Computed values

Within HSE06, BiLuO3 [Pnma] is found to have a theoretical band gap of 3.96 eV.
Li3Y3FeGe2 [P-62m] was studied in PBE, where its theoretical band gap equals 0.00 eV.
Al2ZnO4 spinel [Fd-3m] was studied in GW (G0W0@r2SCAN), where its theoretical band gap equals 7.21 eV.
Within r2SCAN+rVV10, AgCsAt2 [Cmcm] is found to have a theoretical band gap of 1.67 eV.
CuLi2O2 [Immm] was studied in HSE06, where its theoretical band gap equals 3.49 eV.
LaLiSiS4 [I-4] was studied in HSE06, where its theoretical band gap equals 2.54 eV. In the lab, LaLiSiS4 (Ama2) shows a band gap of 3.71 eV.
Within r²SCAN, MgSiF6 [P42nm] is found to have a theoretical band gap of 8.77 eV.
CsNbI4Cl2 [C2/m] was studied in HSEsol, where its theoretical band gap equals 1.61 eV.
cubic elpasolite LuNaRb2F6 was studied in HSE06, where its theoretical band gap equals 8.65 eV.
Within HSE06, SiBO3Cl [P-1] is found to have a theoretical band gap of 7.62 eV.
Ni12EuB6 [R-3m] was studied in r²SCAN, where its theoretical band gap equals 0.00 eV.
Within r²SCAN, CuCo3Ru4O12 [Im-3] is found to have a theoretical band gap of 0.00 eV.
Within r²SCAN, HgPt3Y4 [Pm] is found to have a theoretical band gap of 0.00 eV.
AgLuO2 [P63/mmc] was studied in HSE06, where its theoretical band gap equals 3.55 eV.
LiNa7O4 [Pm] was studied in HSE06, where its theoretical band gap equals 3.79 eV.
CdSb [Pbca] was studied in HSE06, where its theoretical band gap equals 0.53 eV. In the lab, it shows a band gap of 0.5 eV.
NaKSiF6 [Pna21] (start: r²SCAN) was studied in GW (G0W0@r2SCAN), where its theoretical band gap equals 12.67 eV.
I-WCu2S4 [I-42m] was studied in DD-r2SCANH with spin-orbit coupling, where its theoretical band gap equals 2.79 eV. When WCu2S4 (I-42m) is measured, the optical gap is 2.1 eV (roughly, at an unstated temperature, by diffuse reflectance, on a powder).
LaNaCs2I6 [P21/c] was studied in PBE, where its theoretical band gap equals 3.13 eV.
MnKCl3 [Pnma] was studied in r2SCAN+U+rVV10, where its theoretical band gap equals 4.64 eV.
Within r2SCAN+U, Li3Fe2O5 [P-1] is found to have a theoretical band gap of 0.30 eV.
Hf2S [P63/mmc] (NSP calculation) was studied in HSE06+D3, where its theoretical band gap equals 0.00 eV.
Within PBE, SnInTa6 [Pm-3] is found to have a theoretical band gap of 0.00 eV.
Within r2SCAN+rVV10, Sr2RaBr6 [P-3m1] is found to have a theoretical band gap of 4.68 eV.
ZrHfBa2O6 [Fm-3m] was studied in HSE06, where its theoretical band gap equals 4.91 eV.
Within HSE06, BiAg5Se4 [Cmc21] is found to have a theoretical band gap of 0.83 eV.
Within HSE06, Ga2Fe2S5 [P-3m1] is found to have a theoretical band gap of 1.87 eV.
CaBaSiO4 [P3] was studied in HSE06, where its theoretical band gap equals 6.34 eV.
RuOsTe4 [P21/c] was studied in r²SCAN, where its theoretical band gap equals 0.12 eV.
LaKSe2 [R-3m] was studied in an optimally tuned hybrid with spin-orbit coupling, where its theoretical band gap equals 3.57 eV.
HgAu2S2 [P41212] was studied in HSE06, where its theoretical band gap equals 1.76 eV.
Within DD-RSH-CAM, NaBeP [P63/mmc] is found to have a theoretical band gap of 2.54 eV.